DFT results

strontium gallium oxide SrGa4O7 in Pmn2_1, #31 by HSE06 -> theoretical bandgap 4.45 eV
La2Ce2C2Br5 in C2/m by HSE06 -> theoretical bandgap 0.00 eV
ThPo2Cl2 in C2/m by HSE06 -> theoretical bandgap 0.00 eV
lanthanum ruthenium iodide La3RuI3 in P2_1/m, #11 by HSE06 -> theoretical bandgap 0.13 eV
manganese platinum antimonide MnPt3Sb8 in R-3, #148 by r²SCAN -> theoretical bandgap 0.00 eV
AcInTe2 in R-3m by HSE06 -> theoretical bandgap 1.01 eV
rubidium magnesium plutonium selenide RbMgPuSe3 in Cmcm, #63 by HSE06 -> theoretical bandgap 2.73 eV
cesium iron vanadium selenide CsFeVSe3 in P2_1/m, #11 by HSE06 -> theoretical bandgap 0.76 eV
niobium rhodium germanide NbRhGe in P-6m2, #187 by HSE06 -> theoretical bandgap 0.00 eV
CaSe2 in Pa-3 by HSE06 -> theoretical bandgap 3.10 eV
silver copper fluoride Ag2CuF4 in Cmmm, #65 by HSE06 -> theoretical bandgap 2.76 eV
SrZn(CO3)2 in R-3, #148 by r²SCAN -> theoretical bandgap 4.72 eV
cesium niobium iodide Cs3Nb2I9 in P6_3/mmc, #194 by HSE06 -> theoretical bandgap 1.39 eV
C4H12Mo5N2O16 in C2/c, #15 by r²SCAN+U+rVV10 -> theoretical bandgap 3.32 eV
strontium tin bromide SrSnBr4 in C2/m, #12 by r²SCAN+rVV10 -> theoretical bandgap 2.67 eV
nickel tantalum oxide NiTa2O6 in Pbcn, #60 by HSE06 -> theoretical bandgap 4.67 eV
rubidium silver magnesium chloride Rb2AgMgCl5 in Cmc2_1, #36 by HSE06 -> theoretical bandgap 4.40 eV
manganese chromium selenide Mn4CrSe8 in R-3m, #166 by HSE06 -> theoretical bandgap 0.00 eV
yttrium zirconium antimonide Y4ZrSb5 in I4/m, #87 by r²SCAN+rVV10 -> theoretical bandgap 0.00 eV
lutetium thallium nitride Lu3TlN in Pm-3m, #221 by r²SCAN -> theoretical bandgap 0.00 eV
Rb2HPO4 in P21 by HSE06 -> theoretical bandgap 6.08 eV
lithium protactinium neptunium oxide Li2PaNpO6 in R-3, #148 by HSE06 -> theoretical bandgap 2.92 eV
intermetallic Ag3Zn2Al6 in R-3m, #166 by r²SCAN -> theoretical bandgap 0.00 eV
scheelite SrWO4 by GW (G0W0@r²SCAN) -> theoretical bandgap 7.08 eV
intermetallic Ca2MgIn2 in P4/mbm, #127 by r²SCAN -> theoretical bandgap 0.00 eV
Tl2HgSnSe4 in I-42m by GW (G0W0@r²SCAN) -> theoretical bandgap 1.45 eV; vs experiment: band gap 1.26 eV
francium gadolinium fluoride Fr2GdF6 in P-62m, #189 by HSE06 -> theoretical bandgap 0.00 eV
MgCd2ZnSe4 in I-4 by HSE06 -> theoretical bandgap 2.23 eV
Na2Al2Se3S in C2, #5 by HSE06 -> theoretical bandgap 3.91 eV
VO(PO4) in P42/mbc by HSE06 -> theoretical bandgap 3.42 eV
sodium silver manganese chloride NaAgMnCl6 in C2, #5 by HSE06 -> theoretical bandgap 1.55 eV
CoPTe in Pmn2_1, #31 by HSE06 -> theoretical bandgap 0.11 eV